Calculations on the (100) face of cubic cobalt hexafluorozirconate with r²SCAN yield a surface energy σ of 0.37 J m-2.
Calculations on Ti4ZnBi2 (space group #140) with r²SCAN yield a G of 49 GPa and a tensile modulus of 123 GPa.
Calculations on double perovskite Ba2YSbO6 (space group #225) with G0W0 with spin-orbit coupling yield a calculated band-gap energy of 6.34 eV.
With r²SCAN, we obtain for EuIr2Si2 (space group #139) a bulk modulus B of 144 GPa.
Calculations on Mn5Co3 (space group #229) with r²SCAN yield a maximum magnetic moment on an individual atom of 3.30 μ_B, a μ0M of 1.67 T, a spin polarization ratio at the Fermi energy (absolute value) of 43 % and an energy by which FM order is favored over the best competing order of -183 meV per magnetic atom.
With HSE, we obtain for NaGaZrO4 (space group Pmc21) a calculated Eg (direct) of 4.62 eV.
Calculations on Zr2MoO6 (space group #2) with HSE yield a calculated band-gap energy of 1.85 eV.
With r²SCAN+rVV10, we obtain for CaLaFeSnO6 (space group #7) a magnetic moment per atom of 0.00 μB per atom.
With PBE0, we obtain for AlSiO3 (space group #162) a calculated band-gap energy of 7.58 eV.
Calculations on the (010) face of HfVTc (space group #74) with r²SCAN yield a surface energy σ of 2.97 J m-2.
Calculations on Na2MgCl4 (space group Pbam) with HSE yield a calculated Eg (direct) of 6.51 eV.
With r²SCAN, we obtain for MnNiAs (space group #62) a bulk modulus B of 125 GPa.
Calculations on RhPdAs (space group P4/nmm) with r²SCAN yield a calculated band-gap energy of 0.00 eV.
Measurements on ZnTe (P63mc) find a band gap of 2.3 eV (nanostructure, micro-photoluminescence of single nanowires at room temperature). With HSE, we obtain for wurtzite zinc telluride (space group #186) a calculated Eg (direct) of 2.26 eV.
With r²SCAN+rVV10, we obtain for ZnBe3Te4 (space group #215) a density of 5.26 g/cm3, an E_hull (compound itself excluded from the hull) of 17 meV/atom and a cohesive energy of 3.38 eV atom⁻¹.
In experiments on SiTe (amorphous), the optical gap is 1.24 eV (mobility edge to mobility edge transition, pump-probe reflectivity). With HSE, we obtain for silicon monotelluride (space group #36) a calculated band-gap energy of 0.99 eV.
With r²SCAN, we obtain for CrGa4 (space group #58) a magnetic moment per atom of 0.00 μB per atom.
Calculations on NdTiBi3 (space group #57) with r²SCAN+rVV10 yield a ΔHf of -0.61 eV atom⁻¹.
Calculations on BiIn3Te2 (space group I4/mmm) with vdW-DF-cx yield a magnetic moment per atom of 0.00 μB per atom.
With HSE, we obtain for Cu2ZnSiSe3S (space group Cm) a calculated band-gap energy of 1.79 eV.
With r²SCAN, we obtain for the (11-21) face of Sc6Te2Se (space group #189) a surface energy σ of 1.05 J m-2.
Calculations on antiperovskite Y3TlC (space group #221) with r²SCAN yield a calculated band-gap energy of 0.00 eV.
Calculations on Ca2NdFeO6 (space group #7) with HSE (remark: 4f levels left out) yield a calculated band-gap energy of 2.57 eV.
Calculations on Cu6CrO8 (space group #2) with r²SCAN yield a G of 45 GPa and a tensile modulus of 120 GPa.